Sn2P2Se6 (P21/c); HSE06; V/N: 27 Å³/atom; vs observed: volume 25.25 Å³/atom (diffraction)
rhombohedral CsGeBr3 (R3m); r²SCAN+D4; V/N: 36 Å³/atom